Task: estimate the PET-OMat-S (machine-learned potential) result for Cd6S3Se2Te [P2/m] (remark: without LO-TO splitting).
Answer: ω_max(Γ) 255 1/cm

Task: estimate the r²SCAN result for indium monotelluride [Fm-3m, no. 225] (remark: without LO-TO splitting).
Answer: ω_max(Γ) 82 1/cm

Task: estimate the GGA-PBEsol result for C [Fd-3m] (remark: without LO-TO splitting).
Answer: ω_max(Γ) 1306 1/cm
Measurements on it find a highest zone-centre phonon of 1332 cm⁻¹ (diamond, single crystal, T2g, Raman).

Task: estimate the GGA-PBE result for HfZrSi2O8 [C222, no. 21] (remark: without LO-TO splitting).
Answer: ω_max(Γ) 865 1/cm
In the lab, HfZrSi2O8 (alloy, I41/amd) shows a highest zone-centre phonon of 1014 cm⁻¹ (Raman spectroscopy).

Q: What does EAM (force field) give for hcp iron [P63/mmc, no. 194] (remark: without LO-TO splitting)?
A: The ω_max(Γ) is 251 1/cm.

Q: What does LDA give for Ga3P2As [P3m1, no. 156] (+0.75% strain applied along the [0001] axis) (remark: without LO-TO splitting)?
A: The ω_max(Γ) is 369 1/cm.

Task: estimate the revPBE result for GaVC2 [P63mc, no. 186] (remark: without LO-TO splitting).
Answer: ω_max(Γ) 843 1/cm

Q: What does GGA-PBE give for ZrTiO4 [Cmmm] (+1.6% biaxial strain in the (100) plane) (remark: without LO-TO splitting)?
A: The ω_max(Γ) is 741 1/cm.
As measured, unstrained ZrTiO4 (zirconium titanate, Zr/Ti disordered, Pbcn) has a highest zone-centre phonon of 790 cm⁻¹ (powder, Raman spectroscopy).

Q: What does PET-OMAD-S (machine-learned potential) give for SiGe [P3m1] (+2% uniaxial strain along [0001]) (remark: without LO-TO splitting)?
A: The ω_max(Γ) is 470 1/cm.
In the lab, Si0.5Ge0.5 (diamond-type random alloy, Fd-3m) shows a highest zone-centre phonon of 490 cm⁻¹ (film, 300 K, Raman scattering).

Q: What does MACE-MPA-0 (machine-learned potential) give for B2 TiRu (pressurized to 1.5 GPa) (remark: without LO-TO splitting)?
A: The ω_max(Γ) is 213 1/cm.

Q: What does optB88-vdW give for zincblende tantalum nitride [F-43m, no. 216] (remark: without LO-TO splitting)?
A: The ω_max(Γ) is 362 1/cm.

Task: estimate the GGA-PBE result for Li3PS4 [I-42m] (at 2.5 GPa) (remark: without LO-TO splitting).
Answer: ω_max(Γ) 531 1/cm